First-principles data

crystal, space group, system, theory, remark, result, experiment
tetragonal Cl6 Cs2 La1 Na1, P4/mmm, -, PBEsol, -, c33 55.35 GPa; c44 6.59 GPa; polycrystalline Poisson's ratio ν (Hill average) 0.287; v_L (polycrystal) 3.167 km/s; transverse wave speed c_T in a polycrystalline solid 1.731 km/s; Debye temperature (elastic) 179.6 K, -
beta-AgMgSb, -, -, PBE, -, c33 79.43 GPa; c44 12.83 GPa; polycrystalline Poisson's ratio ν (Hill average) 0.364; v_L (polycrystal) 3.371 km/s; transverse wave speed c_T in a polycrystalline solid 1.558 km/s; Debye temperature (elastic) 184.2 K, AgMgSb (I-4c2): transverse speed of sound = 1.715 km/s; AgMgSb (phase not stated): longitudinal speed of sound = 3708 m/s (polycrystal)
trigonal C1 Ge3 Si2, P3m1, -, GFN1-xTB (tight binding), -, c33 166.5 GPa; c44 31.15 GPa, -
rhombohedral ordered GeS₀.₅Se₀.₅, R3̄m, -, revPBE, -, c33 103.0 GPa; c44 60.66 GPa; polycrystalline Poisson's ratio ν (Hill average) 0.208; v_L (polycrystal) 5.045 km/s; transverse wave speed c_T in a polycrystalline solid 3.063 km/s; Debye temperature (elastic) 356.5 K, -
trigonal Al1 As3 Ga1 In1, P3m1, -, r²SCAN, -, c33 137.9 GPa; c44 33.72 GPa; polycrystalline Poisson's ratio ν (Hill average) 0.263; empirically estimated Vickers hardness 5.816 GPa; v_L (polycrystal) 4.948 km/s; transverse wave speed c_T in a polycrystalline solid 2.805 km/s, -
tetragonal ordered Ge₀.₅Si₀.₅O₂, I4̄, -, r²SCAN, -, c33 70.70 GPa; c44 22.78 GPa; polycrystalline Poisson's ratio ν (Hill average) 0.158; v_L (polycrystal) 4.538 km/s; transverse wave speed c_T in a polycrystalline solid 2.893 km/s; Debye temperature (elastic) 381.7 K, -
trigonal Re1 S2 Se6 W3, P3m1, -, GFN1-xTB (tight binding), doubtful: it relaxed to a cell whose proportions differ from the given one's by over 8%, c33 83.27 GPa; c44 11.66 GPa; polycrystalline Poisson's ratio ν (Hill average) 0.262, -
tetragonal Ga1 N3 Y2, I4/mmm, at the lattice parameters of Y₂InN₃, PBEsol, -, c33 168.2 GPa; c44 102.0 GPa, -
tetragonal ordered Si₀.₅Ge₀.₅, I4̄m2, -, PBE, -, c33 129.1 GPa; c44 65.32 GPa, -
rhombohedral ordered Ge₁.₅Si₁.₅N₄, R3, -, PBEsol, -, c33 468.0 GPa; c44 105.8 GPa, -
rhombohedral ordered Mg₀.₅Cd₀.₅Se, R3m, -, PBEsol+D3, -, c33 76.54 GPa; c44 11.56 GPa; polycrystalline Poisson's ratio ν (Hill average) 0.383; v_L (polycrystal) 3.965 km/s; transverse wave speed c_T in a polycrystalline solid 1.728 km/s; Debye temperature (elastic) 193.8 K, -
rhombohedral Cd1 H6 Pt1, R3̄, -, PBE, -, c33 75.58 GPa; c44 12.58 GPa; polycrystalline Poisson's ratio ν (Hill average) 0.277; v_L (polycrystal) 2.644 km/s; transverse wave speed c_T in a polycrystalline solid 1.468 km/s; Debye temperature (elastic) 229.2 K, -
1T-HfS2, P-3m1, -, PBE+D3(BJ), -, c33 44.51 GPa; c44 12.55 GPa, -
tetragonal Cd1 O2 S1 Ti1, P4/mmm, -, RPBE, -, c33 113.6 GPa; c44 31.67 GPa; polycrystalline Poisson's ratio ν (Hill average) 0.269; v_L (polycrystal) 6.207 km/s; transverse wave speed c_T in a polycrystalline solid 3.489 km/s; Debye temperature (elastic) 465.5 K, -
trigonal Hf1 O2, P3̄m1, -, PBE+D3(BJ), -, c33 33.17 GPa; c44 3.63 GPa; polycrystalline Poisson's ratio ν (Hill average) 0.251, Hf1 O2 (phase not stated): Poisson's ratio = 0.25 (bulk value)
wurtzite MgTe, P63mc, -, PBEsol, -, c33 56.23 GPa; c44 9.85 GPa; polycrystalline Poisson's ratio ν (Hill average) 0.362; v_L (polycrystal) 3.687 km/s; transverse wave speed c_T in a polycrystalline solid 1.717 km/s; Debye temperature (elastic) 178.7 K, -
trigonal ordered AlAs₀.₂₅Sb₀.₇₅, P3m1, -, PBE, -, c33 111.8 GPa; c44 24.30 GPa, -
tetragonal C3 Si1, P4̄m2, -, PBEsol, -, c33 680.9 GPa; c44 309.0 GPa; polycrystalline Poisson's ratio ν (Hill average) 0.150; empirically estimated Vickers hardness 39.87 GPa; v_L (polycrystal) 13.84 km/s; transverse wave speed c_T in a polycrystalline solid 8.879 km/s, -
trigonal C1 Ge1, P3m1, -, GFN1-xTB (tight binding), -, c33 350.5 GPa; c44 94.12 GPa; polycrystalline Poisson's ratio ν (Hill average) 0.223; empirically estimated Vickers hardness 16.41 GPa; v_L (polycrystal) 7.343 km/s; transverse wave speed c_T in a polycrystalline solid 4.383 km/s, -
wurtzite InP, -, -, PW91, -, c33 119.3 GPa; c44 25.86 GPa, -
hexagonal Re1 S1 Te1, P6₃mc, -, PBE+D3(BJ), -, c33 69.44 GPa; c44 21.47 GPa; polycrystalline Poisson's ratio ν (Hill average) 0.256, -
tetragonal Ga1 Li1 O2, P4₁2₁2, -, PBEsol, -, c33 153.6 GPa; c44 45.84 GPa; polycrystalline Poisson's ratio ν (Hill average) 0.305; v_L (polycrystal) 5.922 km/s; transverse wave speed c_T in a polycrystalline solid 3.137 km/s; Debye temperature (elastic) 466.6 K, "Ga1 Li1 O2 (orthorhombic, class 2mm, Pna21): transverse speed of sound = 3500 m/s, or 3.5 km/s (piezoelectrically stiffened shear mode v4D)"
MgCdHgTe3, P3m1, -, r²SCAN, -, c33 64.23 GPa; c44 11.96 GPa; polycrystalline Poisson's ratio ν (Hill average) 0.343; v_L (polycrystal) 3.179 km/s; transverse wave speed c_T in a polycrystalline solid 1.555 km/s; Debye temperature (elastic) 159.4 K, -
lonsdaleite Si, -, -, PBE, -, c33 204.4 GPa; c44 48.37 GPa; polycrystalline Poisson's ratio ν (Hill average) 0.220; empirically estimated Vickers hardness 9.230 GPa; v_L (polycrystal) 8.650 km/s; transverse wave speed c_T in a polycrystalline solid 5.184 km/s, "Si (Fd-3m): Poisson's ratio = 0.27 (single crystal, in (100) plane), microindentation hardness = 1150 kgf/mm², longitudinal speed of sound = 9101 m/s, or 9.101 km/s, transverse speed of sound = 5.32 km/s (298 K, quasi-isotropic)"